Simulation summary

Crystal  Symmetry  System  Theory  Remark  Highest optical phonon frequency at Γ [1/cm]  experiment
Ag2ZrCl6  R-3  +1% biaxial strain in the (0001) plane  HSE06+D3(BJ)  without LO-TO splitting  332  -
vulcanite cupric telluride  Pmmn  ε_biax = +1.5% in the (001) plane  rVV10  without LO-TO splitting  184  -
calcium metavanadate (CaV2O6)  C2/m  uniaxial strain ε = -1% along [001]  PBEsol  without LO-TO splitting  999  unstrained CaV2O6 (C2/m): highest zone-centre phonon 958 cm⁻¹ (powder, Raman spectroscopy)
CoNi5  Cmmm  -  EAM (force field)  without LO-TO splitting  319  -
CaZrSb  P4/nmm  -  PBEsol  without LO-TO splitting  233  -
ZrNbMo  Imma  -  PBEsol  without LO-TO splitting  318  -
Mo2PtTi  Ama2  -  PET-MAD-S 1.6 (machine-learned potential)  without LO-TO splitting  297  -
BrF2K  P63/mmc  -  BLYP  without LO-TO splitting  479  -
F6FeNO2  Cmmm  at 6 GPa  r2SCAN+D3(BJ)  without LO-TO splitting  2462  -
CoW  Pmma  +1.5% equibiaxial strain in (001), other strain components zero  PBEsol  without LO-TO splitting  256  -
CuPt2W  P4/mmm  ε_biax = -1.5% in the (100) plane  PET-OMAD-S (machine-learned potential)  without LO-TO splitting  223  -
AgPoRb  P4/nmm  -  PBEsol  without LO-TO splitting  99  -